{"compound": "Ti2GeC MAX phase", "method": "AM05", "polycrystalline shear modulus G [GPa]": 117, "E_iso [GPa]": 286, "effective isotropic Poisson ratio": 0.218, "elastic stiffness c11 [GPa]": 310, "elastic stiffness c12 [GPa]": 82.7, "elastic stiffness c13 [GPa]": 107}
{"compound": "delafossite CoPdO2", "method": "DFT (LDA)", "polycrystalline shear modulus G [GPa]": 97.8, "E_iso [GPa]": 260, "effective isotropic Poisson ratio": 0.331, "elastic stiffness c11 [GPa]": 369, "elastic stiffness c12 [GPa]": 156, "elastic stiffness c13 [GPa]": 177}
{"compound": "monticellite (CaMgSiO4)", "space_group": "Pnma", "method": "BLYP", "polycrystalline shear modulus G [GPa]": 53.2, "E_iso [GPa]": 135, "effective isotropic Poisson ratio": 0.265, "elastic stiffness c11 [GPa]": 140, "elastic stiffness c12 [GPa]": 66.5, "elastic stiffness c13 [GPa]": 50.5, "experimental value": "shear modulus 55.2 GPa (monticellite (olivine), single crystal, 298 K, isotropic average)"}
{"compound": "corundum-type Ti2O3", "method": "vdW-DF2", "polycrystalline shear modulus G [GPa]": 83.5, "E_iso [GPa]": 220, "effective isotropic Poisson ratio": 0.315, "elastic stiffness c11 [GPa]": 314, "elastic stiffness c12 [GPa]": 140, "elastic stiffness c13 [GPa]": 149, "experimental value": "shear modulus 94.51 GPa (α-Al2O3 type, 296 K, Hill average of single-crystal constants, ultrasonic pulse), Poisson's ratio 0.302 (α-Al2O3 type, 296 K, Hill average of single-crystal constants, ultrasonic pulse)"}
{"compound": "rock-salt LiF", "method": "DFT-PBEsol", "polycrystalline shear modulus G [GPa]": 52.0, "E_iso [GPa]": 126, "effective isotropic Poisson ratio": 0.209, "elastic stiffness c11 [GPa]": 126, "elastic stiffness c12 [GPa]": 45.4, "elastic stiffness c13 [GPa]": 45.4, "experimental value": "shear modulus 48.9 GPa (298 K, Hill average of single-crystal elastic constants, ultrasonic), Young's modulus 118.64 GPa (NaCl structure, polycrystal, 298 K, Voigt-Reuss-Hill average of single-crystal constants, from single-crystal elastic constants), Poisson's ratio 0.225, C11 113.6 GPa (295 K), C12 42 GPa (cubic, single crystal, 298 K)"}
{"compound": "grossular garnet Ca3Al2Si3O12", "method": "r2SCAN0", "polycrystalline shear modulus G [GPa]": 115, "E_iso [GPa]": 283, "effective isotropic Poisson ratio": 0.237, "elastic stiffness c11 [GPa]": 343, "elastic stiffness c12 [GPa]": 98.0, "elastic stiffness c13 [GPa]": 98.0, "experimental value": "shear modulus 106.9 GPa (grossular garnet, 300 K, isotropic average), Poisson's ratio 0.234 (295 K, Voigt-Reuss-Hill average of measured elastic constants), C11 321.7 GPa (grossular, garnet, single crystal, 298 K, 99 mol% grossular), C12 91.2 GPa (grossular, garnet, single crystal, 298 K, 99 mol% grossular)"}
{"compound": "Re2C", "space_group": "No. 194", "method": "r2SCAN+D4", "polycrystalline shear modulus G [GPa]": 286, "E_iso [GPa]": 703, "effective isotropic Poisson ratio": 0.228, "elastic stiffness c11 [GPa]": 779, "elastic stiffness c12 [GPa]": 239, "elastic stiffness c13 [GPa]": 215}
{"compound": "ZnSO4·7H2O", "space_group": "P212121", "method": "revTPSS", "polycrystalline shear modulus G [GPa]": 11.5, "E_iso [GPa]": 29.7, "effective isotropic Poisson ratio": 0.291, "elastic stiffness c11 [GPa]": 38.4, "elastic stiffness c12 [GPa]": 18.0, "elastic stiffness c13 [GPa]": 17.9}
{"compound": "Y3Fe5O12", "space_group": "Ia-3d", "method": "DFT (LDA)", "polycrystalline shear modulus G [GPa]": 71.9, "E_iso [GPa]": 189, "effective isotropic Poisson ratio": 0.317, "elastic stiffness c11 [GPa]": 270, "elastic stiffness c12 [GPa]": 123, "elastic stiffness c13 [GPa]": 123, "experimental value": "shear modulus 78 GPa, Young's modulus 200 GPa (microwave ferrite substrate), Poisson's ratio 0.295 (garnet, 298 K, Hill average of single-crystal stiffnesses), C11 269 GPa (garnet, single crystal, 300 K), C12 107.7 GPa (garnet, single crystal, 298 K)"}
{"compound": "CuSe3Br", "space_group": "No. 53", "method": "B3LYP", "polycrystalline shear modulus G [GPa]": 7.74, "E_iso [GPa]": 19.8, "effective isotropic Poisson ratio": 0.280, "elastic stiffness c11 [GPa]": 55.2, "elastic stiffness c12 [GPa]": 8.2, "elastic stiffness c13 [GPa]": 12.2}
{"compound": "AlSb", "space_group": "No. 216", "method": "DFT-HSE06", "polycrystalline shear modulus G [GPa]": 33.0, "E_iso [GPa]": 82.9, "effective isotropic Poisson ratio": 0.254, "elastic stiffness c11 [GPa]": 87.1, "elastic stiffness c12 [GPa]": 40.5, "elastic stiffness c13 [GPa]": 40.5, "experimental value": "shear modulus 31.9 GPa, Young's modulus 79.4 GPa (zincblende, isotropic polycrystal average), Poisson's ratio 0.268 (isotropic average of measured elastic constants), C11 89.4 GPa (cubic ZnS structure), C12 43.41 GPa (single crystal, 298 K)"}
{"compound": "HT-LiCoO2", "method": "BLYP", "polycrystalline shear modulus G [GPa]": 75.0, "E_iso [GPa]": 190, "effective isotropic Poisson ratio": 0.270, "elastic stiffness c11 [GPa]": 332, "elastic stiffness c12 [GPa]": 92.6, "elastic stiffness c13 [GPa]": 55.0, "experimental value": "shear modulus 80 GPa (pulse-echo ultrasound), Young's modulus 191 GPa (nanoindentation), Poisson's ratio 0.24 (pulse-echo ultrasound)"}